DFT results

compound; symmetry; case; functional; remark; volume [Å³/atom]; experimental value
orthorhombic Al2CoNi2Ti; Amm2; -; MS2; -; 12.3; -
orthorhombic Br3CsCu2; Cmcm; at a pressure of 2 GPa; DFT-LDA; -; 24.2; Br3CsCu2 (Cmcm) at ambient pressure: volume 29.52 Å³/atom (diffraction)
tetragonal Mo2Ta2W; I4mm; (001)-plane biaxial strain: +0.75%; GGA-PBE; -; 16.8; -
tetragonal ordered Hf0.5Zr0.5O2; P-4m2; +1.6% [110] uniaxial strain; MACE-MPA-0 (machine-learned potential); -; 11.7; -
tetragonal AuNi2; I4/mmm; NSP calculation; GGA-PBE; -; 13.3; -
w-BN; P63mc; +1.2% uniaxial strain along [1-100]; PET-OMAD-S (machine-learned potential); -; 5.9; unstrained BN (F-43m): volume 5.91 Å³/atom (diffraction)
tetragonal AgMo; P4/mmm; (001)-plane biaxial strain: -1.2%; DFT-LDA; -; 15.2; -
rhombohedral AsGaInN; R3m; -; PET-OMat-S (machine-learned potential); -; 16.4; -
tetragonal F7K2Mn2Rb; I4/mmm; -; PBE+U; -; 16.8; -
cubic Hg4Pt; Im-3m; -; GGA-PBEsol; -; 24.4; volume 23.83 Å³/atom (diffraction)
MnTe; P63/mmc; -; GGA-PBE; not the ground state; 23.1; MnTe (Fm-3m): volume 26.73 Å³/atom (diffraction)
trigonal CuMgSe2; P3m1; -; GGA-PBE; -; 23.9; -